Simulation summary

* Ti$_2$TaWAl$_8$ (#6): GGA-PBEsol average volume per atom 15 Å3/atom
* Ba$_3$Mg$_3$CuAu$_2$ (#189): r²SCAN average volume per atom 29 Å3/atom
* W$_3$Ta$_2$MoAl$_2$ (#6): HSE average volume per atom 16 Å3/atom
* Sr$_2$ZnPBi (#11): HSE average volume per atom 31 Å3/atom
* TiCo$_7$Ni (#44): EAM (force field) average volume per atom 12 Å3/atom
* In2Te2S3 (C2/m): r²SCAN+D3(BJ) average volume per atom 28 Å3/atom
* CaRh2Ge2 (I4/mmm): r²SCAN average volume per atom 18 Å3/atom
* La$_2$NiS (#63): SevenNet-0 (machine-learned potential) average volume per atom 25 Å3/atom
* Ru$_2$PdNiSiGe$_3$ (#8): GGA-PBEsol average volume per atom 14 Å3/atom
* NbMnCoGa (#216): MACE-MPA-0 (machine-learned potential) average volume per atom 13 Å3/atom
* CdGePAs (I212121): HSE average volume per atom 24 Å3/atom
* K$_2$CdGeSe$_4$ (#121): PET-MAD-S 1.6 (machine-learned potential) average volume per atom 28 Å3/atom
* Cu$_2$AgTaSSe$_3$ (#8): GGA-PBEsol average volume per atom 23 Å3/atom
* Au$_2$AgInSb (#156): MACE-MPA-0 (machine-learned potential) (remark: doubtful: it relaxed to a cell whose proportions differ from the given one's by over 8%) average volume per atom 23 Å3/atom
* Sr3Au6Zn3AlGa2 (F222): PET-OMat-S (machine-learned potential) average volume per atom 22 Å3/atom
* HC$_2$N$_3$ (#36): r²SCAN average volume per atom 6 Å3/atom
* Lu6Al2N (Fm-3m): N12 average volume per atom 22 Å3/atom
* Sr$_3$LaIn$_4$ (#123): HSE average volume per atom 33 Å3/atom
* LuLaO$_2$ (#166): r²SCAN average volume per atom 15 Å3/atom
* Mg$_2$Rh$_3$Ge$_2$ (#166): GGA-PBEsol average volume per atom 16 Å3/atom
* ZrTiSnS$_6$ (#146): r²SCAN+D3(BJ) average volume per atom 22 Å3/atom
* Y$_3$NiAl$_3$Ge$_2$ (#189): PET-OMat-S (machine-learned potential) average volume per atom 19 Å3/atom; vs experiment: volume = 19.31 Å³/atom (diffraction)
* Mg$_2$LaPt (#63): r²SCAN average volume per atom 23 Å3/atom
* KHfO$_3$ (#15): GGA-PBEsol average volume per atom 16 Å3/atom